First-principles data

Calculations on CrS (P6$_{3}$/mmc) with PBEsol yield a V/N of 13.3 Å^3/atom. Measurements on CrS (P63/mmc) find a volume of 14.81 Å³/atom (diffraction).
With rev-vdW-DF2, we obtain for WMo$_{2}$ (Fmmm) ((100) biaxial strain, ε = +2%) a V/N of 16.2 Å^3/atom.
Calculations on SrCaPt$_{3}$O$_{8}$ (R3m) with revPBE yield an electron effective mass m* of 1.72 mₑ.
Calculations on Sc4Se3Te3 (P2/m) with PBE+D3(BJ) yield a ρ of 5.158 g/cm³, a mean distance to the closest neighbouring atom of 2.700 Å, a lattice parameter a of 6.828 Å, a lattice parameter b of 3.934 Å, a lattice parameter c of 9.819 Å and a cell angle beta (conventional cell) of 102.6 degrees.
Calculations on SrSc2SnO6 (R32) with rigid-ion Morse (force field) yield a lowest ω$_{opt}$(Γ) (< 0 if imaginary) of -184.3 cm⁻¹.
With LDA, we obtain for cubic HfO$_{2}$ (Fm-3m) (pressurized to 3 GPa) a harmonic mean of the directional hole effective masses of 0.711 mₑ.
With LDA, we obtain for Cu6TeSe5 (P3m1) (-2% biaxial strain in the (0001) plane) (remark: doubtful: the k-mesh, or the interpolation on it, may be too coarse) a near-Fermi-level density of states (DOS, window half-width ≈ 0.4 eV) of 0.350 states/eV per atom.
With PBEsol, we obtain for ordered Zr$_{0.5}$Ti$_{0.5}$Se$_{2}$ (P-4m2) (pressurized to 0.5 GPa) a V/N of 21.9 Å^3/atom. As measured, Zr0.5Ti0.5Se2 (P2/m) at ambient pressure has a volume of 23.13 Å³/atom (diffraction).